Calculated properties

Q: What does rVV10 give for α-MoO3 [Pnma]?
A: The formation energy from the elements is -2.09 eV/atom.
Measurements on it find a formation enthalpy of -1.9308 eV/atom (molybdite, 298.15 K).

Q: What does r2SCAN give for Cd3S4Sn [No. 221]?
A: The crystal density is 5.712 g/cm³, the mean distance to the closest neighbouring atom is 2.769 angstrom, the length of lattice vector a is 5.538 angstrom and the average Sn-site bond length (3 nearest neighbors) is 2.769 angstrom.

Q: What does r2SCAN give for Cd2SSe [No. 8] (ordered Cm structure with 56% unlike-atom pairs)?
A: The E − E(Cm order, 44% unlike pairs) is -1.676 meV per atom.

Q: What does LDA give for CoS [No. 129]?
A: The formation energy from the elements is -0.60 eV/atom.
Experiment gives CoS (P63/mmc) a formation enthalpy of -20.2 kcal/mol (298 K).

Q: What does PET-OMat-S (machine-learned potential) give for Mg3SeTe2 [No. 164]?
A: The c44 is 33.67 GPa.

Task: estimate the LAK result for CoCO3 [R-3c].
Answer: magnetization M 0.00 μB per atom

Task: estimate the PBEsol result for PtAuPd2Zn4 [Pmmm].
Answer: average DOS within approximately ±0.2 eV of the Fermi level 0.265 states/eV per atom

Task: estimate the PBE result for Ni4SeTe3 [No. 164] (ordered P-3m1 structure with 50% unlike-atom pairs).
Answer: atomic volume 17.7 A^3/atom

Q: What does PBE give for TiW2 [No. 69]?
A: The average DOS within approximately ±0.2 eV of the Fermi level is 1.008 states/eV per atom and the avg. Fermi velocity v_F is 4.455 10⁵ m/s.

Q: What does LAK give for GeTiSe4 [Cmmm]?
A: The atomic volume is 24.2 A^3/atom.

Task: estimate the LDA result for PtPdGe2 [P21/m] (remark: doubtful: it includes the strain energy of another functional's geometry).
Answer: formation energy from the elements -0.46 eV/atom

Q: What does LDA give for VPtSSe3 [Pm] (remark: doubtful)?
A: The average DOS within approximately ±0.2 eV of the Fermi level is 0.425 states/eV per atom and the spin polarization P close to the Fermi level is 52.28 %.

Task: estimate the HSE06@PBE result for HfN4Si2 [No. 160] (-2% equibiaxial strain in (11-20)).
Answer: calculated smallest valence-to-conduction band gap at the same k-point 3.563 eV

Q: What does HSE06@PBE give for AlGaO3 [No. 161] (-3% equibiaxial strain in (0001))?
A: The calculated smallest valence-to-conduction band gap at the same k-point is 5.775 eV.
When AlGaO3 (alloy, R-3c) is measured, the band gap is 6.45 eV (film, XPS energy-loss onset).

Task: estimate the r2SCAN result for GaSeTeTl [No. 127] (remark: doubtful).
Answer: hole conductivity effective mass (directional harmonic mean) 0.623 m_e

Q: What does PBE0@PBE give for a sheet of SnPtS2Se2 (+2% uniaxial strain in its plane, at right angles to a shortest lattice vector)?
A: The calculated bandgap energy is 2.30 eV.

Task: estimate the PBEsol result for AlGa3N4 [No. 115] (remark: without LO-TO splitting).
Answer: highest-frequency Γ mode without LO–TO splitting 752 1/cm

Task: estimate the r2SCAN result for AlAsO4 [I-4] (+0.8% biaxial strain in the (001) plane).
Answer: calculated bandgap energy 5.08 eV

Task: estimate the r2SCAN+rVV10 result for MgPbSe2 [No. 8].
Answer: crystal density 6.004 g/cm³, mean distance to the closest neighbouring atom 2.658 angstrom, length of lattice vector a 12.29 angstrom, b-axis lattice constant 4.087 angstrom, c-axis lattice parameter 4.290 angstrom and ∠(a, c) of the conventional cell 90.11 °

Task: estimate the PBE result for CsCu3S2 [No. 164] (-3% strain applied along the [1-100] axis).
Answer: strain averaged over the two transverse directions 1.166 %

Task: estimate the SCAN result for cubic O3PbTi [No. 221] (starting from the Pm-3m structure).
Answer: atomic volume 12.2 A^3/atom
In experiments on O3PbTi (P4mm), the volume is 12.62 Å³/atom (298 K, diffraction).

Task: estimate the r2SCAN result for YCoGe5 [P4/mmm] (remark: doubtful: it includes the strain energy of another functional's geometry).
Answer: formation energy from the elements -0.15 eV/atom

Task: estimate the rev-vdW-DF2 result for TiV2 [No. 227] (uniaxial strain ∥ [111]: +1.5%, transverse dimensions constant).
Answer: average DOS within approximately ±0.2 eV of the Fermi level 2.739 states/eV per atom

Q: What does PBE+D3(BJ) give for Mo4SeTe7 [No. 6]?
A: The average Mo-site bond length (8 nearest neighbors) is 2.764 angstrom.